When Mo (Fm-3m) is calculated with EAM (force field), the cell volume per atom is 17.5 Å³ per atom. Experiment gives Mo (Im-3m) a volume of 15.58 Å³/atom (diffraction). We ran DFT-HSE06 on SiGe (P21/m) and found that its computed smallest direct gap is 1.271 eV. When CuMnSb (I4̄m2, tetragonal) (uniaxially strained by -4.5% along [100]) is calculated with DFT-PBEsol, the c lattice constant is 6.117 Å, the density ρ is 7.555 g/cm3, the mean distance to the closest neighbouring atom is 2.570 Å, the smallest first-neighbour distance of copper is 2.569 Å, the maximum distance from Cu to its first-shell neighbors is 2.593 Å and the average transverse strain is 1.710 %. When Ti6IrAu (Pm-3) is calculated with MACE-MPA-0 (machine-learned potential), the formation energy is -0.47 eV/atom. We ran PBE0 on Hf2TiO6 (P-3m1) (at 20 GPa) and found that its computed smallest direct gap is 4.610 eV. When YAl3O6 (R3) is calculated with DFT-PBE (remark: doubtful), the hole effective mass (harmonic mean over directions) is 1.060 mₑ. When PbTiSe₃ (R3m, rhombohedral) (fixed PbTiS₃ cell) is calculated with rev-vdW-DF2, the mean distance to the closest neighbouring atom is 2.626 Å and the average distance from the Se site to its 3 nearest neighbors is 2.617 Å. When cubic Mg₂Ge is calculated with DFT-r2SCAN, the effective mass of electrons is 0.24 mₑ. Experiment gives Mg2Ge (Fm-3m) an electron mass of 0.18 m_e. We ran RPBE on Chevrel phase Mo₆InS₈ ((0001) in-plane biaxial strain of -2.25%) (remark: doubtful) and found that its density of states N(E) averaged over approximately EF ± 0.4 eV is 0.527 states/eV per atom. We ran PET-OMat-S (machine-learned potential) on TaNbC₂ (R3̄m, rhombohedral) and found that its Hill shear modulus is 171.5 GPa, its E_Hill is 432.1 GPa, its single-crystal elastic constant C11 is 517.3 GPa, its single-crystal elastic constant C12 is 173.7 GPa, its single-crystal elastic constant C13 is 208.9 GPa and its single-crystal elastic constant C33 is 479.0 GPa. We ran DFT-PBEsol on Ru₄SnSi₃ (R3, rhombohedral) and found that its Hill shear modulus is 96.40 GPa, its E_Hill is 250.6 GPa, its single-crystal elastic constant C11 is 347.7 GPa, its single-crystal elastic constant C12 is 154.7 GPa, its single-crystal elastic constant C13 is 132.5 GPa and its single-crystal elastic constant C33 is 342.0 GPa. We ran DFT-r2SCAN on NiSiC (F4̄3m, cubic) and found that its formation energy is 0.89 eV/atom. When VHfTaC₃ (P3̄m1, trigonal) (P3̄m1 ordered phase, 17% dissimilar pairs) is calculated with DFT-PBEsol (remark: doubtful: it includes the strain energy of another functional's geometry), the energy per atom referenced to the P3̄m1-ordered phase with 33% unlike pairs is 14.24 meV atom⁻¹. When CdSnTe₃ (R3m, rhombohedral) (uniaxially strained by +1.5% along [11̄00]) is calculated with DFT-PBE, the cell volume per atom is 31.0 Å³ per atom. When NbTaRuCo₅ (Pmm2, orthorhombic) (under 2.5 GPa) is calculated with DFT-PBEsol, the computed bandgap is 0.00 eV. We ran DFT-PBE on GaAlNP (Pmm2) (-0.5% uniaxial strain along [100]) and found that its computed bandgap is 0.00 eV. When MgAu₂P (Cmcm, orthorhombic) is calculated with DFT-r2SCAN, the density of states N(E) averaged over approximately EF ± 0.4 eV is 0.238 states/eV per atom. We ran SCAN on double perovskite Ba₂FeMoO₆ (Fm3̄m, cubic) and found that its density of states N(E) averaged over approximately EF ± 0.2 eV is 0.175 states/eV per atom, its spin polarization around the Fermi energy is -100 % and its largest atomic spin magnetic moment is 3.861 μ_B. Experiment gives it an ordered moment of 4.1 μB (for Fe, give or take 0.1, at 10 K, by neutron diffraction, on a powder). We ran GW (G0W0 from PBE) on AlCl₃ (C2/m, monoclinic) and found that its computed bandgap is 7.86 eV. We ran DFT-PBE on Cd3SeTe2 (P3m1) (+0.5% uniaxial strain along [1-100]) (remark: doubtful: the gap is so narrow that the bands may be inverted) and found that its hole effective mass (harmonic mean over directions) is 0.107 mₑ. We ran DFT-PBEsol on RuSe₂ (Pnnm, orthorhombic) and found that its hole effective mass (harmonic mean over directions) is 0.653 mₑ. When TiGe (F-43m) is calculated with DFT-r2SCAN, the cell volume per atom is 24.7 Å³ per atom. We ran DFT-PBEsol on LuAlHfO₅ (Amm2, orthorhombic) and found that its effective mass of electrons is 0.51 mₑ. We ran MACE-MPA-0 (machine-learned potential) on sigma-Ta₂Al and found that its cell volume per atom is 17.2 Å³ per atom.